{"formula": "NaC2O2", "sg": "C2/m", "xc": "evGW0@r2SCAN", "calculated Eg (direct) [eV]": 5.286}
{"formula": "BeO", "sg": "P42/mnm", "case": "+1.2% biaxial strain in the (001) plane", "lab value": "unstrained BeO (wurtzite, P63mc): band gap 10.6 eV", "xc": "DD-PBE0", "calculated Eg (direct) [eV]": 10.51}
{"formula": "K2GaF5", "sg": "P4/mmm", "xc": "DFT (PBEsol)", "calculated Eg (direct) [eV]": 5.763}
{"formula": "Cd1 Se2 Zn1", "sg": "P-4m2, no. 115", "case": "ε_biax = +2% in the (001) plane", "lab value": "unstrained Cd1 Se2 Zn1 (alloy, F-43m): band gap 2.1 eV (experimental value quoted from Adachi's 2009 compilation)", "xc": "hybrid DFT (HSE06)", "calculated Eg (direct) [eV]": 1.823}
{"formula": "As1 Ru1 Ta1", "sg": "F-43m, no. 216", "case": "in the VRuAs lattice", "xc": "hybrid DFT (HSE06)", "calculated Eg (direct) [eV]": 2.614}
{"formula": "In1 K2 S4 Sc1", "sg": "P-3m1, no. 164", "xc": "hybrid DFT (HSE06)", "calculated Eg (direct) [eV]": 3.263, "modulus of rigidity (Hill average) [GPa]": 29.13, "Hill-averaged Young's modulus [GPa]": 73.31, "C11 [GPa]": 96.44, "C12 [GPa]": 35.95, "C13 [GPa]": 25.05}
{"formula": "Cd1 Cs1 Li1 O2", "sg": "C2/m, no. 12", "xc": "hybrid DFT (HSE06)", "calculated Eg (direct) [eV]": 3.117}
{"formula": "Pb5 Se3 Te2", "sg": "C2/m, no. 12", "xc": "HISS+SOC", "calculated Eg (direct) [eV]": 0.302}